Computed values

- Hf2Au (space group I4/mmm): r2SCAN+D3 average volume per atom 20.0 Å³ per atom; vs expt.: volume = 20.19 Å³/atom (diffraction)
- chalcopyrite AgGaS2 (space group I-42d): r2SCANh K0 69 GPa; vs expt.: bulk modulus = 60 GPa (isothermal, static compression)
- beta-Ga2O3: optB86b-vdW unit-cell edge length a 12.342 Å, cell parameter along the b axis 3.067 Å, lattice constant c 5.849 Å, angle between the a and c axes 103.77 deg; vs expt.: a = 4.982, c = 13.433 Å (298 K, on the paper's own axes)
- rock-salt EuSe: PBE+D3 orientation-averaged shear modulus G 35.0 GPa, tensile modulus (isotropic) 84.7 GPa, polycrystalline Poisson's ratio ν 0.209, C11 136 GPa, C12 5.1 GPa, C13 5.1 GPa; vs expt.: C11 = 116 GPa (cubic, 77 K), C12 = 12 GPa (cubic, 77 K)
- IrNa2O3 (space group C2/m): revTPSS formation enthalpy -1.17 eV per atom
- pyrophanite (TiMnO3) (space group R-3): LAK (remark: without LO-TO splitting) ω_max(Γ) 667 cm⁻¹; vs expt.: highest zone-centre phonon = 684 cm⁻¹ (ilmenite, ceramic, 300 K, Raman spectroscopy)
- rock-salt LaS (space group Fm-3m): optB88-vdW average volume per atom 25.4 Å³ per atom; vs expt.: volume = 25.08 Å³/atom (diffraction)
- B1 RbF: rVV10 longitudinal elastic wave velocity 3.67 km/s, shear wave velocity 1.98 km/s, TD 227 K; vs expt.: longitudinal speed of sound = 3.42 km/s (rock salt, polycrystal), transverse speed of sound = 1.82 km/s (rock salt, polycrystal), Debye temperature = 224 K (from elastic constants)
- θ-CuAl2 (space group I4/mcm): r2SCAN0 unit-cell edge length a 6.038 Å, lattice constant c 4.732 Å; vs expt.: a = 6.06, c = 4.87 Å (θ)
- Bi2Cs3I6Cl3 (space group P-3m1): DFT (PBE) average volume per atom 45.4 Å³ per atom
- bcc Na: PBE+D3 longitudinal elastic wave velocity 3.45 km/s, shear wave velocity 1.72 km/s, TD 165 K; vs expt.: longitudinal speed of sound = 3310 m/s (bcc), transverse speed of sound = 1620 m/s, or 1.62 km/s (at 12 MHz), Debye temperature = 160 K (bcc, calorimetric)
- α-NbO2 (space group I41/a): r2SCANh TD 597 K; vs expt.: Debye temperature = 596 K (low-temperature phase (distorted rutile), from elastic constants)
- beta-FeSO4: PBE0 calculated smallest direct gap 4.87 eV
- chalcocyanite (CuSO4): revPBE (remark: it relaxed far from the starting structure; of the electrons alone, at long wavelengths) refractive index (RI) 2.57, birefringence magnitude 0.545; vs expt.: refractive index = 1.733 (at 589 nm, 298 K)
- half-Heusler NiYSb: PBE0 formation enthalpy -1.10 eV per atom
- C15 LaRu2 (space group Fd-3m): SCAN formation enthalpy -0.12 eV per atom